Be12V (I4/mmm): calculated and measured properties

### Lattice constant a
| source | value | notes |
|---|---|---|
| r2SCAN meta-GGA | 7.22 Å | calculated |
| DFT (PBEsol) | 7.219 Å | calculated |
| DFT (PBE) | 7.244 Å | calculated |
| experiment | 7.266 Å | - |
| experiment | 7.278 Å | - |